Computed values

HSE06 gives Cu2Ga2Te3S (C2) a calculated minimum vertical gap between the valence and conduction bands of 1.48 eV and a calculated Eg^SOC of 1.32 eV.

HSE06 gives Ni2SiO4 (Fd-3m) a calculated minimum vertical gap between the valence and conduction bands of 4.98 eV, a theoretical density of 5.34 g/cc and an energy relative to competing phases of 17 meV per atom. When Ni2SiO4 (Fd-3m) is measured, the density is 5.351 g/cm³ (spinel, single crystal, 298 K).

HSE06 predicts that Sr3Sn2O7 (I4/mmm) has a calculated minimum vertical gap between the valence and conduction bands of 4.38 eV.

HSE06 gives cubic CdPo (F-43m, no. 216) a calculated minimum vertical gap between the valence and conduction bands of 0.18 eV.

HSE06 predicts that NaAg4F5 (I4/m) has a calculated minimum vertical gap between the valence and conduction bands of 1.80 eV.

r2SCAN+U predicts that monoclinic magnesium nickel manganese oxide (Mg3Ni3MnO8) (C2/m, no. 12) has a calculated minimum vertical gap between the valence and conduction bands of 2.71 eV.

HSE06 gives zircon-type BiVO4 a calculated minimum vertical gap between the valence and conduction bands of 3.74 eV.

HSE06 gives AgInSnSe4 (I-4) a calculated minimum vertical gap between the valence and conduction bands of 1.56 eV and a calculated Eg^SOC of 1.44 eV. As measured, AgInSnSe4 (tetragonal) has a band gap of 0.94 eV.

HSE06 predicts that Sc3InS6 (Fdd2) has a calculated minimum vertical gap between the valence and conduction bands of 2.30 eV.

HSE06 predicts that monoclinic HoCrO4Br (C2/m, no. 12) (remark: 4f levels left out) has a calculated minimum vertical gap between the valence and conduction bands of 1.46 eV and a calculated Eg^SOC of 1.21 eV.

HSE06 predicts that Cu2CdSnTe2S2 (Fmm2) has a calculated minimum vertical gap between the valence and conduction bands of 0.53 eV and a calculated Eg^SOC of 0.46 eV.

HSE06 gives trigonal barium calcium iodide (BaCa2I6) (P-31m, no. 162) a calculated minimum vertical gap between the valence and conduction bands of 4.94 eV.

HSE06 predicts that orthorhombic silver selenide (Ag2Se) (Pnma, no. 62) has a calculated minimum vertical gap between the valence and conduction bands of 0.32 eV and a calculated Eg^SOC of 0.18 eV. As measured, Ag2Se (P212121) has a band gap of 0.2 eV (polycrystal).

HSE06 predicts that orthorhombic sodium neodymium titanium oxide (NaNdTi2O6) (Pmc2_1, no. 26) (remark: 4f levels left out) has a calculated minimum vertical gap between the valence and conduction bands of 4.33 eV and a calculated Eg^SOC of 4.23 eV.

HSE06 gives monoclinic Sr2CaTeO6 (P2_1/c, no. 14) a calculated minimum vertical gap between the valence and conduction bands of 5.57 eV.

HSE06 predicts that Li2SrGeS4 (I-42m) has a calculated minimum vertical gap between the valence and conduction bands of 3.24 eV, a calculated Eg^SOC of 3.24 eV, a theoretical density of 2.99 g/cc and an energy relative to competing phases of -30 meV per atom. Measurements on it find a band gap of 3.75 eV (tetragonal), a band gap of 3.75 eV (powder, optical absorption edge) and a density of 3.027 g/cm³ (tetragonal, X-ray density).